Calculated properties

At the r2SCAN+SOC level, ScZn$_{4}$Zr (P6$_{3}$mc, hexagonal) shows a density of states within about 0.4 eV of the Fermi level of 0.875 states/eV per atom.
According to PBEsol+SOC, D022 Pt$_{3}$V (I4/mmm, tetragonal) (ferromagnetic order) has a net moment of 0.11 μB per atom. Experimentally, Pt3V (I4/mmm) has a saturation moment per atom of 0.025 μB (4.2 K, high-field magnetization to 150 kOe).
At the HSE06 level, Pd$_{12}$W (Im$\bar{3}$, cubic) shows a volume of 15.5 Å³ per atom.
At the rVV10 level, O$_{6}$P$_{4}$S (P2$_{1}$/c, monoclinic) (at p = 2 GPa) shows a hole mass (harmonic mean over directions) of 0.758 m_e.